[GW (G₀W₀@PBE)] CsAuSe (Cmcm), biaxially strained by +2.25% in the (001) plane: calculated band gap = 2.74 eV
[HSE06] Ca2TiSnO6 (R3m), at the lattice parameters of Pb2TiSnO6: calculated band gap = 4.21 eV
[PBE+D3(BJ)] Al3PAs2 (P3m1), biaxially strained by +0.5% in the (0001) plane: calculated band gap = 1.44 eV
[PBE] W5Ge3 (P63/mcm), biaxially strained by +0.5% in the (10-10) plane: calculated band gap = 0.00 eV
[PBE0] Ga2SbAs (Pmn21): calculated band gap = 1.39 eV; vs lab value: GaAs0.5Sb0.5 (alloy, F-43m): band gap = 0.81 eV
[PBEsol] Ga4As3P (Cm), biaxially strained by -3% in the (001) plane: calculated band gap = 0.64 eV; vs lab value: Ga4As3P (alloy, F-43m): band gap = 1.72 eV (film, photoluminescence)
[HSE06@PBE] Sb2S3 (Pnma): calculated band gap = 1.71 eV; vs lab value: band gap = 1.7 eV (orthorhombic, 300 K)
[r2SCAN+D3(BJ)] CuSe (P63mc): calculated band gap = 0.00 eV
[revPBE] spinel CdAl2Se4: calculated band gap = 1.35 eV; vs lab value: CdAl2Se4 (I-4): band gap = 3.08 eV (13 K, optical energy gap)
[HSE06@PBE] Si2N2O (Cmc21), -1% uniaxial strain along [100]: calculated band gap = 6.47 eV
[PBE] HgTe (P3221), +2.25% biaxial strain in the (0001) plane, other dimensions held: calculated band gap = 0.68 eV; vs lab value: unstrained HgTe (F-43m): band gap = 0.0 eV (300 K)
[r2SCAN] Pb2SiGeO8 (Pm), at the lattice parameters of Sn2SiGeO8: calculated band gap = 0.90 eV
[PBEsol] Co2PtNi2 (R3m), +2.4% biaxial strain in the (11-20) plane: calculated band gap = 0.00 eV
[HSE06] lonsdaleite (C) (P63/mmc): calculated band gap = 4.51 eV; vs lab value: C (adamantine): band gap = 5.6 eV (300 K)
[PBE] RbSrLaMoO6 (F-43m): calculated band gap = 1.92 eV
[LDA] c-BAs, P = 3 GPa: calculated band gap = 1.13 eV; vs lab value: BAs (zincblende, F-43m) at ambient pressure: band gap = 1.82 eV